Calculated properties

1. Ga (Cmce), -1% uniaxial strain along [100]: PBEsol ρ 6.080 g/cm³, average nearest-neighbor distance 2.478 angstrom, min. Ga–1NN distance 2.478 angstrom, maximum first-shell bond length around gallium 2.762 angstrom, mean transverse strain ε_trans 0.384 % [measured: unstrained Ga (complex, Cmce): density = 5.91 g/cm³ (298 K)]
2. Zr2CN (P4/mmm): PBEsol ρ 7.050 g/cm³, average nearest-neighbor distance 2.304 angstrom, average nearest-neighbor distance around C (CN = 6) 2.307 angstrom, average nearest-neighbor distance around N (CN = 6) 2.307 angstrom
3. HgGaO2 (P63/mmc): PBEsol ρ 9.641 g/cm³, average nearest-neighbor distance 2.086 angstrom, cell length a 2.999 angstrom, length of lattice vector c 13.37 angstrom, mean bond length between the Hg site and its 2 nearest neighbours 2.339 angstrom
4. ordered In0.5Ga0.5P0.5Sb0.5 (P4mm): r2SCAN ρ 5.700 g/cm³, average nearest-neighbor distance 2.599 angstrom, cell length a 3.751 angstrom, length of lattice vector c 6.983 angstrom, mean bond length between the P site and its 5 nearest neighbours 2.647 angstrom
5. ScIn3N4 (P3m1): PBEsol ρ 6.142 g/cm³, average nearest-neighbor distance 2.126 angstrom, cell length a 3.528 angstrom, length of lattice vector c 11.17 angstrom, mean bond length between the In site and its 4 nearest neighbours 2.153 angstrom
6. WSi (Pm-3m): PBEsol ρ 12.64 g/cm³, average nearest-neighbor distance 2.625 angstrom, cell length a 3.031 angstrom, mean bond length between the W site and its 8 nearest neighbours 2.625 angstrom
7. rock-salt NaF (Fm-3m): PBEsol ρ 2.813 g/cm³, average nearest-neighbor distance 2.314 angstrom, cell length a 4.628 angstrom, mean bond length between the Na site and its 6 nearest neighbours 2.314 angstrom [measured: density = 2.79 g/cm³ (293 K), a = 4.62 Å (298 K)]
8. LiMg2P2 (I4/mmm): r2SCAN ρ 1.966 g/cm³, average nearest-neighbor distance 2.712 angstrom, cell length a 4.283 angstrom, length of lattice vector c 10.82 angstrom, mean bond length between the Mg site and its 4 nearest neighbours 2.571 angstrom
9. LiHF2 (R-3m): PBEsol ρ 2.269 g/cm³, average nearest-neighbor distance 1.361 angstrom, cell length a 2.976 angstrom, length of lattice vector c 13.15 angstrom, mean bond length between the Li site and its 6 nearest neighbours 2.013 angstrom [measured: density = 2.22 g/cm³, a = 3.003, c = 13.186 Å (CsCl2I type)]
10. Mg4AgAu3 (Im-3m): PBEsol ρ 9.546 g/cm³, average nearest-neighbor distance 2.822 angstrom, cell length a 6.518 angstrom, average nearest-neighbor distance around Ag (CN = 8) 2.822 angstrom, average nearest-neighbor distance around Au (CN = 8) 2.822 angstrom
11. SrPd5 (P6/mmm): PBEsol ρ 9.491 g/cm³, average nearest-neighbor distance 2.741 angstrom, cell length a 5.365 angstrom, length of lattice vector c 4.349 angstrom, first-shell ⟨d⟩ at the Pd site 2.674 angstrom [measured: density = 9.266 g/cm³ (Cu5Ca type), a = 5.411, c = 4.416 Å (diffraction)]
12. Mo2CSi (P-6m2): PBEsol ρ 7.843 g/cm³, average nearest-neighbor distance 2.280 angstrom, cell length a 2.954 angstrom, length of lattice vector c 6.499 angstrom, mean bond length between the Mo site and its 3 nearest neighbours 2.198 angstrom
13. AlBAs2 (P-4m2): PBEsol ρ 4.318 g/cm³, average nearest-neighbor distance 2.216 angstrom, average nearest-neighbor distance around Al (CN = 4) 2.406 angstrom, average nearest-neighbor distance around B (CN = 4) 2.152 angstrom
14. ZnGa2 (Fm-3m): PBEsol ρ 6.372 g/cm³, average nearest-neighbor distance 2.588 angstrom, cell length a 5.977 angstrom, mean bond length between the Zn site and its 8 nearest neighbours 2.588 angstrom
15. zinc-blende GaSb (F-43m), -2.4% biaxial strain in the (001) plane: PBEsol ρ 5.731 g/cm³, average nearest-neighbor distance 2.623 angstrom, min. Sb–1NN distance 2.623 angstrom, maximum first-shell bond length around antimony 2.623 angstrom, out-of-plane strain normal to (001) 2.081 % [measured: unstrained GaSb (F-43m): density = 5.6137 g/cm³ (single crystal, 298 K)]
16. ZnTe: PBEsol ρ 5.733 g/cm³, average nearest-neighbor distance 2.628 angstrom, cell length a 6.069 angstrom, mean bond length between the Zn site and its 4 nearest neighbours 2.628 angstrom [measured: density = 5.51 g/cm³ (300 K), a = 6.1 Å (bulk)]
17. otavite (CdCO3) (R-3c): PBEsol ρ 4.983 g/cm³, average nearest-neighbor distance 1.495 angstrom, cell length a 4.960 angstrom, length of lattice vector c 16.18 angstrom, mean bond length between the Cd site and its 6 nearest neighbours 2.297 angstrom [measured: density = 5.0265 g/cm³ (otavite, X-ray), a = 4.919, c = 16.289 Å (calcite structure, powder, 300 K, energy-dispersive XRD)]
18. B2AlAs3 (I-4m2): PBEsol ρ 4.597 g/cm³, average nearest-neighbor distance 2.163 angstrom, cell length a 3.550 angstrom, length of lattice vector c 15.67 angstrom, mean bond length between the B site and its 4 nearest neighbours 2.119 angstrom
19. Na4HF3 (Pm-3m): PBEsol ρ 2.463 g/cm³, average nearest-neighbor distance 2.329 angstrom, cell length a 4.658 angstrom, average nearest-neighbor distance around F (CN = 6) 2.329 angstrom, average nearest-neighbor distance around H (CN = 6) 2.329 angstrom
20. PtGe (P63/mmc): PBEsol ρ 13.12 g/cm³, average nearest-neighbor distance 2.581 angstrom, cell length a 3.820 angstrom, length of lattice vector c 5.360 angstrom, mean bond length between the Ge site and its 6 nearest neighbours 2.581 angstrom
21. Sc2NiPd (Fm-3m): PBEsol ρ 6.443 g/cm³, average nearest-neighbor distance 2.774 angstrom, cell length a 6.406 angstrom, average nearest-neighbor distance around Ni (CN = 8) 2.774 angstrom, average nearest-neighbor distance around Pd (CN = 8) 2.774 angstrom
22. ordered Ga0.25Al0.75As (R3m): PBEsol ρ 4.085 g/cm³, average nearest-neighbor distance 2.457 angstrom, cell length a 4.016 angstrom, length of lattice vector c 39.32 angstrom, mean bond length between the Ga site and its 4 nearest neighbours 2.458 angstrom
23. Nb2IrCu (Pmm2): r2SCAN ρ 11.88 g/cm³, average nearest-neighbor distance 2.733 angstrom, cell length a 2.821 angstrom, length of lattice vector b 4.512 angstrom, length of lattice vector c 4.848 angstrom, mean bond length between the Nb site and its 12 nearest neighbours 2.804 angstrom
24. Si2P2O (Cmc21): PBEsol ρ 2.474 g/cm³, average nearest-neighbor distance 1.889 angstrom, cell length a 10.04 angstrom, length of lattice vector b 6.184 angstrom, length of lattice vector c 5.801 angstrom, mean bond length between the P site and its 3 nearest neighbours 2.245 angstrom